Task: estimate the DFT-PBEsol result for Hf6CN5(100) surface in C2/m, #12 (t_film = 6.8 Å).
Answer: calculated E_gap 0.00 eV

Task: estimate the GFN1-xTB (tight binding) result for zinc-blende SiGe.
Answer: calculated E_gap 0.34 eV
When Si0.5Ge0.5 (alloy, amorphous) is measured, the optical gap is 1.45 eV (film, hydrogenated a-Si,Ge:H, about 50 at.% Ge, glow discharge, Tauc plot).

Q: What does optB86b-vdW give for a sheet of orthorhombic GeS in Pnma (4 layers)?
A: The calculated E_gap is 1.46 eV.
Measurements on GeS (Pnma) find a band gap of 1.6 eV (nanostructure, 60 layers, absorption edge).

Q: What does DFT-HSE06 give for the (11-20) surface of Al5P2As3 in R3m (4.0 Å film)?
A: The calculated E_gap is 2.85 eV.

Q: What does MS2 give for a 2D form of MoTiTe2Se2 (remark: doubtful: the gap is so narrow that the bands may be crossed or inverted)?
A: The calculated E_gap is 0.14 eV.

Q: What does PBE0 give for AlIn4As5 in I-4, #82?
A: The calculated E_gap is 1.20 eV.

Task: estimate the PBE0@PBE result for a 2D form of MoWTe4 in C2/m, #12 (2 monolayers).
Answer: calculated E_gap 2.05 eV

Task: estimate the HSE06@PBE result for the (10-10) surface of wurtzite ZnSe in P63mc (6.9 Å film).
Answer: calculated E_gap 2.86 eV
Experiment gives bulk ZnSe (wurtzite, P63mc) a band gap of 2.8 eV (300 K, direct).

Task: estimate the DFT-HSE06 result for VYO4(110) surface in I41/amd, #141 (t_film = 10.1 Å).
Answer: calculated E_gap 4.28 eV
As measured, bulk VYO4 (I41/amd) has a band gap of 3.8 eV.

Q: What does DFT-HSE06 give for a sheet of SnPtS2Se2 in Pm (2 layers)?
A: The calculated E_gap is 1.58 eV.

Q: What does DFT-PBEsol give for full-Heusler SnCo2Zr(110) surface (t_film = 8.8 Å)?
A: The calculated E_gap is 0.00 eV.

Q: What does WC give for WHfO5 in Pm, #6?
A: The calculated E_gap is 0.30 eV.

Task: estimate the GW (G₀W₀@PBE) result for Al2GaInO6 in R3, #146.
Answer: calculated E_gap 5.16 eV

Q: What does HSE06@PBE give for AlGa3N4 in Pm, #6?
A: The calculated E_gap is 3.45 eV.
In experiments on Al0.25Ga0.75N (alloy), the optical gap is 4.2 eV (film, nanostructure, 10 K, approximate absorption edge, waveguide layer in GaN quantum dot heterostructure, photoluminescence excitation).

Task: estimate the DFT-PBEsol result for AlIn2N3(100) surface in Cmc21, #36 (t_film = 10.2 Å).
Answer: calculated E_gap 0.88 eV

Task: estimate the DFT-PBE result for Ga2In2P3As in Cmm2, #35.
Answer: calculated E_gap 0.41 eV

Task: estimate the DFT-PBEsol result for Ni7Zr4Ge6 in Im-3m, #229.
Answer: calculated E_gap 0.00 eV

Task: estimate the DFT-PBE result for CdAu3(111) surface in Pm-3m, #221 (t_film = 4.9 Å).
Answer: calculated E_gap 0.00 eV

Q: What does DFT-r2SCAN give for a (0001)-oriented slab of Ga2InAu2 (around 13 Å in thickness, indices relative to the ordered structure's axes)?
A: The calculated E_gap is 0.00 eV.

Q: What does HSE06@PBE give for a (100)-oriented surface of argutite (GeO2) (t_film = 15.6 Å)?
A: The calculated E_gap is 3.32 eV.
Experimentally, bulk GeO2 (rutile, P42/mnm) has an optical gap of 5.35 eV (direct-allowed transition).

Task: estimate the DFT (LDA) result for chalcopyrite-type ZnGeP2(110) surface (t_film = 3.9 Å).
Answer: calculated E_gap 1.35 eV
Experimentally, bulk ZnGeP2 (chalcopyrite, I-42d) has a band gap of 2.1 eV.

Task: estimate the DFT-PBEsol result for ZrHfCSi in Pmc21, #26.
Answer: calculated E_gap 0.00 eV

Q: What does DFT-r2SCAN give for InCr2(100) surface in I4/mmm, #139 (t_film = 9.0 Å)?
A: The calculated E_gap is 0.00 eV.

Task: estimate the DFT (LDA) result for FeSbS in P21/c.
Answer: calculated E_gap 0.54 eV

Task: estimate the WC result for L12 AuCu3(111) surface (t_film = 6.4 Å).
Answer: calculated E_gap 0.00 eV
Measurements on bulk AuCu3 (Pm-3m) find a band gap of 0 eV (a metal, no gap).

Task: estimate the HSE06@PBE result for Zn3Mg3SSe5(010) surface in Cm, #8 (t_film = 12.3 Å).
Answer: calculated E_gap 3.04 eV

Task: estimate the WC result for bcc Hg(001) surface (t_film = 7.6 Å) (remark: doubtful: the gap is so narrow that the bands may be crossed or inverted).
Answer: calculated E_gap 0.12 eV
Measurements on bulk Hg (solid) find a band gap of 0 eV (a metal, no gap).

Task: estimate the DFT-PBE result for AlGaNAs(11-20) surface in P3m1, #156 (t_film = 5.3 Å).
Answer: calculated E_gap 0.58 eV

Q: What does DFT-r2SCAN give for the (010) surface of NiAsP in Pca21 (5.6 Å film)?
A: The calculated E_gap is 0.17 eV.

Task: estimate the r2SCAN+SOC result for TaTiSi4(010) surface in Amm2, #38 (t_film = 5.3 Å).
Answer: calculated E_gap 0.00 eV

Q: What does DFT-HSE06 give for the (111) surface of Ba2Si in Fm-3m (4.6 Å film)?
A: The calculated E_gap is 0.45 eV.

Task: estimate the DFT-PBEsol result for a sheet of Nb2SeTe3.
Answer: calculated E_gap 0.00 eV